DFT results

| formula | symmetry | system | expt. | functional | remark | result |
|---|---|---|---|---|---|---|
| In2Ga3AlP6 | P3m1, No. 156 | - | - | r2SCAN | - | calculated VBM–CBM gap 1.29 eV |
| Ni2ZnC | Fm-3m, No. 225 | - | - | PBEsol | - | N(E) within ~0.2 eV of EF 0.761 states/eV per atom; average Fermi velocity 3.118 10⁵ m/s |
| SnO2 | P3221 | - | SnO2 (P42/mnm): volume 11.92 Å³/atom (diffraction) | MACE-MPA-0+D3(BJ) (machine-learned potential) | - | average volume per atom 15.8 Å3/atom |
| Ga3AsSb2 | P3m1 | +3% biaxial strain in the (0001) plane, other dimensions held | - | r2SCAN | - | average nearest-neighbor distance ⟨dNN⟩ 2.600 Å; shortest As–neighbor distance in the first coordination shell 2.479 Å; longest center-to-vertex distance in the As coordination polyhedron 2.623 Å |
| W2MoO9 | Cmmm, No. 65 | - | - | PET-OMat-S (machine-learned potential) | - | minimum optical phonon frequency ω_min at the Γ point (imaginary modes negative) -326.1 cm-1 |
| TiMoCu2 | P4mm, No. 99 | - | - | EAM (force field) | doubtful: it relaxed to a cell whose proportions differ from the given one's by over 8% | VRH shear modulus G 57.14 GPa; E_Hill 149.0 GPa; elastic stiffness c11 185.4 GPa; elastic stiffness c12 110.5 GPa; elastic stiffness c13 103.1 GPa; elastic stiffness c33 146.9 GPa |
| ordered Sn0.0625Ge0.0625Si0.875 | P-42m, No. 111 | - | - | PET-OMat-S (machine-learned potential) | - | VRH shear modulus G 55.80 GPa; E_Hill 136.0 GPa; elastic stiffness c11 136.4 GPa; elastic stiffness c12 52.72 GPa; elastic stiffness c13 52.40 GPa; elastic stiffness c33 136.9 GPa |
| HfPtS2Se2 | Pm, No. 6 | shear strain of +4.5% between the [010] and [100] directions | - | PBE | - | conduction-band effective mass 0.50 mₑ |